1. ZnCuCl₄ (space group P4̄m2), -0.75% (001) biaxial strain: PBE+D3 mean density of states in a window of roughly ±0.2 eV centred on EF 0.434 states/eV per atom, spin polarisation of the electronic states near the Fermi level -92.70 %, maximum site-projected spin moment 0.483 Bohr magnetons
2. tausonite (TiSrO₃), at a pressure of 8 GPa: PET-MAD-S 1.6 (machine-learned potential) (remark: without LO-TO splitting) highest optical phonon frequency at Γ 568 cm^-1 [observed: TiSrO3 (cubic perovskite, Pm-3m) at ambient pressure: highest zone-centre phonon = 544 cm⁻¹ (single crystal, 300 K, infrared ellipsometry)]
3. cubic perovskite CaCsBr₃ (space group Pm3̄m), at a pressure of 3 GPa: GGA-PBE volume per atom 34 Å³ per atom
4. chalcopyrite MgSiN₂, -1.2% (001) biaxial strain: r2SCAN+D4 E_strained − E_unstrained 1.834 meV atom⁻¹, mean biaxial stress (tension positive) -2.276 GPa
5. wurtzite GaSb: GGA-PBE density 5.313 g/cm3, average nearest-neighbor distance 2.686 angstrom, length of lattice vector a 4.377 angstrom, lattice constant c 7.215 angstrom, average nearest-neighbor distance at the 4-coordinate Ga site 2.689 angstrom [observed: GaSb (zincblende, F-43m): density = 5.613 g/cm³]
6. RbCs₅Br₆ (space group P2/m): GW (G0W0@PBE) calculated min. direct gap 6.545 eV
7. Ti₃NbSi₄ (space group Pmmm): PET-OMAD-S (machine-learned potential) volume per atom 15 Å³ per atom
8. FeCl₂ (space group R3̄m): GGA-PBE net magnetization 1.3 μB per atom [observed: saturation moment per atom = 1.467 μB (single crystal, in a saturating field, 4.2 K, saturation magnetisation above the metamagnetic transition)]